DFT results

Task: estimate the r²SCAN+rVV10 result for the (100) surface of CuHg2BS4 [I-4, tetragonal] (5.4 Å slab).
Answer: electron affinity 3.7 eV

Task: estimate the r2SCAN meta-GGA result for the (001) surface of calcium magnesium oxide Ca2MgO3 [Immm, orthorhombic] (4.9 Å slab).
Answer: computed smallest direct gap 1.911 eV

Q: What does PET-MAD-S 1.6 (machine-learned potential) give for silver thioarsenate (Ag3AsS4) [I-42m, tetragonal]?
A: The volume is 23 Å³ per atom.
Experiment gives Ag3AsS4 (Pmn21) a volume of 22.33 Å³/atom (diffraction).

Q: What does HSE03 give for the (11-20) surface of intermetallic LaAuSn [P63mc, hexagonal] (7.1 Å slab)?
A: The work function is 3.8 eV.

Task: estimate the r2SCAN meta-GGA result for the (010) surface of HgSn3SbP [P21/m, monoclinic] (7.9 Å slab) (remark: doubtful: it includes the strain energy of another functional's geometry).
Answer: surface energy 0.4 J/m²

Q: What does r²SCAN+D3(BJ) give for an ultrathin sheet of lithium hafnium chloride (Li2HfCl6) [R-3, rhombohedral] (number of layers: 1)?
A: The computed smallest direct gap is 4.820 eV.

Task: estimate the DFT-LDA result for a neutral vacancy on the S sublattice (site 3 of 4) in tantalum niobium tungsten sulfide Ta2NbWS8 [P-6m2, hexagonal] (36-atom cell, μi = μi(pure element)) (remark: doubtful: it includes the strain energy of another functional's geometry).
Answer: formation energy 3.2 eV

Task: estimate the r2SCAN meta-GGA result for a (11-20) film of Sr2BiI (about 10 Å thick (on the ordered crystal's own axes), with As for the outermost Bi).
Answer: ionization energy 3.5 eV

Q: What does r²SCAN+rVV10 give for a substitutional Cl impurity at the S site in ordered Cs2S0.5Se0.5 [R-3m, rhombohedral] (site fraction 1/4) (remark: doubtful)?
A: The substitution energy is -0.1 eV.

Q: What does PBEsol+SOC give for Hf6MnAs2 [P-62m]?
A: The density of states within about 0.4 eV of the Fermi level is 0.797 states/eV per atom, the largest spin moment on one atom is 0.788 μB and the largest orbital moment on one atom, in size is 0.024 μB.

Q: What does DFT-LDA give for neutral H at an interstitial site in cadmium mercury zinc selenide Cd2HgZn3Se6 [P3m1, trigonal] (36 atoms/cell) (remark: doubtful: the moment doesn't fit the electron count, so bands are partly filled on this k-mesh)?
A: The net spin moment of the cell is 0.776 μB and the largest spin moment on one atom is 0.315 μB.

Q: What does r2SCAN meta-GGA give for neutral antisite Pb on the Te sublattice in ordered PbS0.75Te0.25 [Amm2, orthorhombic] (32 atoms/cell) (remark: doubtful: the moment doesn't fit the electron count, so bands are partly filled on this k-mesh)?
A: The net spin moment of the cell is 1.259 μB and the largest spin moment on one atom is 0.346 μB.

Q: What does PBEsol+D3(BJ) give for an ultrathin sheet of InSbSe [Cm, monoclinic] (2 layers thick) (remark: doubtful)?
A: The electron affinity is 3.7 eV.

Q: What does SG4 give for the (110) surface of intermetallic Ti4Nb4Rh [I4/mmm, tetragonal] (13.6 Å slab)?
A: The work function is 4.7 eV.

Q: What does DFT (PBEsol) give for the (10-10) surface of intermetallic ZrCuAl [P-62m, hexagonal] (11.3 Å slab)?
A: The density of states within about 0.2 eV of the Fermi level is 0.804 states/eV per atom.

Task: estimate the DFT (PBEsol) result for intermetallic Nb2Pt9Al [P4/mmm, tetragonal].
Answer: density of states within about 0.4 eV of the Fermi level 0.738 states/eV per atom

Q: What does vdW-DF2 give for a substitutional P impurity at the As site (site 1 of 3) in CuGe3As4 [Pmn21, orthorhombic] (site fraction 1/16)?
A: The density of states within about 0.4 eV of the Fermi level is 0.260 states/eV per atom.

Q: What does DFT-LDA give for the (11-20) surface of Zr4Sn2CN [P-3m1, trigonal] (6.6 Å slab) (remark: doubtful: it includes the strain energy of another functional's geometry)?
A: The surface energy is 2.1 J/m².

Task: estimate the HSE06 hybrid DFT result for a (10-10) film of BaCu2Al (about 7 Å thick (on the ordered crystal's own axes), with Co for the outermost Cu) (remark: doubtful).
Answer: density of states within about 0.2 eV of the Fermi level 0.546 states/eV per atom

Q: What does DFT (PBEsol) give for the (010) surface of Na3Sr2CaSb2Bi [Amm2, orthorhombic] (20.9 Å slab)?
A: The computed smallest direct gap is 0.408 eV.

Q: What does HSE12 give for the (110) surface of intermetallic Sc5Ag4Al [P4/mmm, tetragonal] (4.8 Å slab)?
A: The work function is 3.7 eV.

Q: What does DFT (PBEsol) give for Cs2PdTe2 [Immm]?
A: The hole mass (harmonic mean over directions) is 0.627 m_e.

Task: estimate the DFT (PBEsol) result for a neutral vacancy on the Se sublattice in a sheet of niobium selenide Nb3Se2 (45 atoms/cell).
Answer: density of states within about 0.4 eV of the Fermi level 0.467 states/eV per atom

Q: What does r2SCAN meta-GGA give for the (010) surface of CaNi2P4 [Fddd] (6.9 Å film)?
A: The surface energy is 1.1 J/m².

Q: What does PET-MAD-S 1.6 (machine-learned potential) give for the (11-20) surface of Ta4SnC2As [P-6m2, hexagonal] (6.5 Å slab)?
A: The surface energy is 2.3 J/m².

Task: estimate the r²SCAN+D3(BJ)-ATM result for the (100) surface of copper tin gallium oxide CuSn2GaO4 [C2/m, monoclinic] (5.6 Å slab).
Answer: ionization energy 4.6 eV

Task: estimate the r²SCAN+rVV10 result for the (110) surface of intermetallic Ti3Co2 [P4/mmm, tetragonal] (8.3 Å slab) (remark: doubtful).
Answer: work function 4.2 eV

Task: estimate the v2-sregTM result for a (10-10) surface slab of calcium iridium aluminum silicide Ca3IrAl3Si2 (~12 Å thick, indexed on the ordered crystal's axes, outermost Ca replaced by Mg).
Answer: density of states within about 0.2 eV of the Fermi level 0.469 states/eV per atom

Q: What does r2SCAN meta-GGA give for a (11-20) surface slab of titanium rhodium germanide TiRhGe (~9 Å thick, indexed on the ordered crystal's axes, outermost Rh replaced by Ir)?
A: The computed band gap is 0.0 eV.

Task: estimate the HSE06 hybrid DFT result for the zirconium iron silicide Zr2FeSi2 [C2/m, monoclinic].
Answer: density of states within about 0.4 eV of the Fermi level 0.350 states/eV per atom

Task: estimate the DFT (PBEsol) result for the (100) surface of intermetallic FeCo4Ni8 [C2/m, monoclinic] (11.7 Å slab).
Answer: computed band gap 0.0 eV

Q: What does r2SCAN meta-GGA give for the (110) surface of Y6AsN2S2 [C2/m, monoclinic] (15.9 Å slab)?
A: The work function is 2.8 eV.